Computed values

With r2SCAN+D3(BJ)-ATM, we obtain for TiRhCu in #15 ((010) plane strained biaxially by +4.5%) a mean atomic volume of 15 A^3/atom. With DD-r2SCANH, we obtain for ordered CdS₀.₂Se₀.₂Te₀.₆ in #160 (+1.6% strain along [0001], no Poisson relaxation) a computed E_gap of 1.2 eV. With PET-OMAD-S+D3(BJ) (machine-learned potential), we obtain for PtBr₃I in #12 a formation energy from the elements of -0.5 eV per atom. Calculations on RbCdYBrCl₅ in #1 with DFT-PBEsol yield a formation energy from the elements of -1.9 eV per atom. With DFT-PBEsol, we obtain for Pd₂CuAl₄ in #123 a min. optical phonon freq. at Γ (imag. as negative) of 99.35 cm⁻¹, a phonon contribution to the basal-plane electrical resistivity at 300 K of 7.262 μΩ-cm, a c-axis electron-phonon resistivity at 300 K of 8.718 μΩ-cm, an electron-phonon coupling constant λ of 0.361 and an electron mean free path (EMFP) at 300 K of 13.45 nm. With DFT-PBEsol, we obtain for PbCdSn₂Se₄ in #12 ((010) plane strained biaxially by +1.5%) a strain energy per atom of 3.216 meV/atom and an avg. in-plane stress (+ = tension) of 1.297 GPa. Calculations on YPdAs in #216 (lattice parameters set to YPdSb values) with M06 yield a computed minimum direct band gap of 0.879 eV. Calculations on Ca6Mg2N in Fm-3m with DFT (LDA) yield a computed E_gap of 0.0 eV. Calculations on TlGaF₆ in #148 with TM yield a mean atomic volume of 13 A^3/atom. Calculations on KMgAsCl₆ in #149 (lattice parameters set to KMgSbCl₆ values) with HSE06+BSE yield a binding energy of the lowest zero-momentum exciton of 1.193 eV, an EX (lowest bright state) of 3.292 eV and an index of refraction at 589 nm (excitons included) of 2.078. Calculations on tetragonal scheelite BiVO₄ with r2SCAN+D3(BJ) (remark: without LO-TO splitting) yield a highest optical phonon frequency at Γ of 829 cm⁻¹. Measurements on BiVO4 (C2/c) find a highest zone-centre phonon of 820 cm⁻¹ (powder, symmetric V-O stretching, Raman-active modes only, Raman spectroscopy). Calculations on SrTiF₅ in #15 (pressure: 4.5 GPa) with r2SCAN+D3(BJ) yield a max. atomic spin moment ms of 0.743 μB. Calculations on Rh₃PtGa₂ in #10 ((001) plane strained biaxially by +1%) with MACE-MPA-0 (machine-learned potential) yield a mean atomic volume of 15 A^3/atom. With DFT-PBEsol, we obtain for ordered In₀.₇₅Ga₀.₂₅Se₀.₂₅S₀.₇₅ in #6 ((001) plane strained biaxially by -3%) (remark: doubtful: it relaxed to a cell whose proportions differ from the given one's by over 8%) a min. optical phonon freq. at Γ (imag. as negative) of 43.09 cm⁻¹. With hybrid DFT (HSE06), we obtain for LaSF in #62 a computed E_gap of 4.1 eV. As measured, LaSF (P4/nmm) has an optical gap of 2.8 eV (at an unstated temperature). Calculations on MgLaNi2As2 in P-3m1 with SevenNet-0 (machine-learned potential) yield a mean atomic volume of 18 A^3/atom.